{"formula": "K2La(NO3)5·2H2O", "sg": "Fdd2", "xc": "HSE06", "computed Eg^dir [eV]": 5.62, "computed fundamental gap including spin–orbit effects [eV]": 5.62}
{"formula": "Cs3AsTe3", "sg": "C2/m", "xc": "HSE06", "computed Eg^dir [eV]": 1.94, "computed fundamental gap including spin–orbit effects [eV]": 1.80, "computed minimum direct band gap with spin-orbit coupling [eV]": 1.84}
{"formula": "Y3AlVS7", "sg": "P63", "xc": "HSE06", "computed Eg^dir [eV]": 2.44}
{"formula": "LiPuSe2", "sg": "R-3m", "xc": "r²SCAN", "computed Eg^dir [eV]": 0.69, "computed fundamental gap including spin–orbit effects [eV]": 0.28}
{"formula": "Fe6O5F7", "sg": "C2", "xc": "HSE06", "computed Eg^dir [eV]": 1.66}
{"formula": "CoRhNbO6", "sg": "P42nm", "xc": "HSE06", "computed Eg^dir [eV]": 1.00}
{"formula": "CsGeAsCl6", "sg": "P312", "xc": "HSE06", "computed Eg^dir [eV]": 3.92, "computed fundamental gap including spin–orbit effects [eV]": 3.80}
{"formula": "PbOsCl6", "sg": "C2/c", "xc": "HSE06", "computed Eg^dir [eV]": 1.68}
{"formula": "Cs2FeSe2", "sg": "Ibam", "xc": "r2SCAN+rVV10", "computed Eg^dir [eV]": 1.10}
{"formula": "BaSrZn2O2Se2", "sg": "P3m1", "xc": "HSE06", "computed Eg^dir [eV]": 3.14, "computed fundamental gap including spin–orbit effects [eV]": 3.01, "computed minimum direct band gap with spin-orbit coupling [eV]": 3.01}
{"formula": "MgTi2O2(PO4)2", "sg": "P21/c", "xc": "HSE06", "computed Eg^dir [eV]": 5.18, "computed fundamental gap including spin–orbit effects [eV]": 5.07, "lab value": "band gap 3.37 eV (powder, diffuse reflectance)"}
{"formula": "Sr6Rh5O15", "sg": "R32", "xc": "HSE06", "computed Eg^dir [eV]": 1.54}
{"formula": "FePa(PO4)2", "sg": "P-1", "xc": "HSE06", "computed Eg^dir [eV]": 2.97}
{"formula": "Fe2TiO5", "sg": "P1", "xc": "r2SCAN+U", "computed Eg^dir [eV]": 2.43, "lab value": "Fe2TiO5 (alloy, Cmcm): smallest direct gap 2.16 eV (diffuse reflectance)"}
{"formula": "C26H24MnN6O2S2", "sg": "P-1", "xc": "HSE06", "computed Eg^dir [eV]": 3.42}
{"formula": "Li2TlTmCl6", "sg": "R-3", "xc": "HSE06", "remark": "4f levels left out", "computed Eg^dir [eV]": 5.87}
{"formula": "KAgCuBr5", "sg": "C2/c", "xc": "HSE06", "computed Eg^dir [eV]": 0.78}
{"formula": "Mo2P4O15", "sg": "P21", "xc": "HSE06", "computed Eg^dir [eV]": 3.30}
{"formula": "Pu3ICl7", "sg": "P3m1", "xc": "HSE06", "computed Eg^dir [eV]": 0.14}
{"formula": "YCu2ScTe4", "sg": "P2/m", "xc": "GW (G0W0 from r2SCAN)", "computed Eg^dir [eV]": 1.29, "quasiparticle residue at the top of the valence band": 0.75, "Z_CBM": 0.74, "computed minimum direct band gap with spin-orbit coupling [eV]": 1.10}
{"formula": "PbBi2Nb2O9", "sg": "Cmc21", "xc": "HSE06", "computed Eg^dir [eV]": 3.86, "computed fundamental gap including spin–orbit effects [eV]": 3.31, "computed minimum direct band gap with spin-orbit coupling [eV]": 3.77, "lab value": "band gap 2.88 eV (Aurivillius, undoped, single-phase)"}
{"formula": "BaSrSi4", "sg": "Pnma", "xc": "r²SCAN", "computed Eg^dir [eV]": 1.12}
{"formula": "InGaTeSe", "sg": "P3m1", "xc": "HSE06", "computed Eg^dir [eV]": 0.56, "computed fundamental gap including spin–orbit effects [eV]": 0.43, "computed minimum direct band gap with spin-orbit coupling [eV]": 0.47}
{"formula": "Rb2BeSiO4", "sg": "Fddd", "xc": "HSE06", "computed Eg^dir [eV]": 6.11, "computed fundamental gap including spin–orbit effects [eV]": 6.11}